Simulation summary

1. In2Te5 (space group No. 87): r2SCAN+rVV10 average volume per atom 34.6 Å³/atom [experiment: In2Te5 (C2/c): volume = 35.19 Å³/atom (diffraction)]
2. NaCl-type YSe: r²SCAN average volume per atom 23.9 Å³/atom [experiment: volume = 23.76 Å³/atom (diffraction)]